La3MoN5 in I4/mcm by r2SCAN+rVV10 => atomic volume 16 Å³ per atom
SrB2O3F2 in P31m by HSE06 => atomic volume 10 Å³ per atom
Sc2Ti2B5C in P-3m1 by r2SCAN => atomic volume 10 Å³ per atom
Ra3FeO5 in Ibam by r2SCAN => atomic volume 19 Å³ per atom
O3-type sodium chromium disulfide in R-3m by r2SCAN => atomic volume 18 Å³ per atom; vs observed: volume = 17.67 Å³/atom (4 K, diffraction)
Ca4La3Au3 in P6_3mc by r2SCAN => atomic volume 32 Å³ per atom
Th4UC5 in I4/m by r2SCAN => atomic volume 18 Å³ per atom
Zr2HgC in P63/mmc by r2SCAN => atomic volume 18 Å³ per atom
Li3Mn3GeAs2 in P-62m by r2SCAN => atomic volume 17 Å³ per atom
Bi3O3SF in I4mm by r2SCAN+rVV10 => atomic volume 17 Å³ per atom
K2CoH7 in Imm2 by r2SCAN => atomic volume 13 Å³ per atom
lithium hexafluoroniobate in P4_2/m by r2SCAN => atomic volume 16 Å³ per atom
SmRh3B2 in P6/mmm by PBE => atomic volume 13 Å³ per atom; vs observed: volume = 13.25 Å³/atom (diffraction)
calcium metaborate in P2_1/c by r2SCAN => atomic volume 9 Å³ per atom; vs observed: CaB2O4 (Pccn): volume = 10.35 Å³/atom (diffraction)
Ca2Mn2NiSi3 in P4/nmm by r2SCAN => atomic volume 18 Å³ per atom
BaRuGe4 in I4/mcm by r2SCAN => atomic volume 23 Å³ per atom
Zr3Mo2Ga3B in P63/mcm by r2SCAN => atomic volume 16 Å³ per atom
MnTaN2 in Cmcm by r2SCAN => atomic volume 10 Å³ per atom
YAuSCl2 in Pnma by r2SCAN => atomic volume 24 Å³ per atom
NaPdBr4 in P2_1/c by r2SCAN+rVV10 => atomic volume 27 Å³ per atom
CuBrCl5 in P-1 by r2SCAN+rVV10 => atomic volume 28 Å³ per atom
antimony selenide in P-3m1 by r2SCANh => atomic volume 29 Å³ per atom; vs observed: Sb2Se3 (Pnma): volume = 27.09 Å³/atom (diffraction)
K2NiFeO4 in I-4 by r2SCAN => atomic volume 15 Å³ per atom
LaZrZn7 in R-3m by r2SCAN => atomic volume 17 Å³ per atom
KVMoF6 in P4mm by r2SCAN+U+rVV10 => atomic volume 16 Å³ per atom
Cs2KZrOF5 in I4mm by r2SCAN => atomic volume 20 Å³ per atom
KAuTe2 in C2/m by HSEsol => atomic volume 35 Å³ per atom
Li3AlS3 in C2 by r2SCAN => atomic volume 18 Å³ per atom
TlNiCo3O8 in C2/m by r2SCAN+U => atomic volume 12 Å³ per atom
KPbVO4 in Cmcm, NM calculation by r2SCAN+U => atomic volume 17 Å³ per atom
AgNiF5 in C2/c by r2SCAN+U => atomic volume 13 Å³ per atom
Ta5Ni4Os3 in P4/mmm by r2SCAN => atomic volume 14 Å³ per atom